V4Ni in C2/m (+1.5% biaxial strain in the (001) plane) was studied in r2SCAN+rVV10, where its cell volume per atom equals 13 A^3/atom. Measurements on PdCd (P4/mmm) find a volume of 16.64 Å³/atom (diffraction). L10 PdCd was studied in HSE06 hybrid DFT, where its cell volume per atom equals 17 A^3/atom. Within r2SCAN meta-GGA, LiAgZnSiSe3Te in P1, no. 1 is found to have a cell volume per atom of 25 A^3/atom. Within HSE06 hybrid DFT, Pt3C in R-3c is found to have a cell volume per atom of 13 A^3/atom. VNi5 in C2/m, no. 12 (+1% [001] uniaxial strain) was studied in PET-OMat-S (machine-learned potential), where its cell volume per atom equals 11 A^3/atom. Au6LiAg in Cmmm, no. 65 was studied in HSE03+SOC, where its cell volume per atom equals 17 A^3/atom. Co3AlGa2 in P-3m1, no. 164 was studied in PET-OMAD-S (machine-learned potential), where its cell volume per atom equals 11 A^3/atom. BeAg2SnO4 in I-4, no. 82 was studied in MACE-MPA-0 (machine-learned potential), where its cell volume per atom equals 13 A^3/atom. HfScSi in Ima2, no. 46 was studied in r2SCAN meta-GGA, where its cell volume per atom equals 19 A^3/atom. Within DFT (PBEsol), YScInN3 in P3m1, no. 156 (biaxially strained by -1.5% in the (10-10) plane) is found to have a cell volume per atom of 12 A^3/atom. In experiments on Sb (R-3m), the volume is 29.99 Å³/atom (78 K, diffraction). Sb in P4/mmm, no. 123 was studied in GAM, where its cell volume per atom equals 32 A^3/atom. Measurements on LiZnP (F-43m) find a volume of 16.08 Å³/atom (diffraction). LiZnP in F-43m was studied in PET-OMat-S+D3(BJ) (machine-learned potential), where its cell volume per atom equals 15 A^3/atom.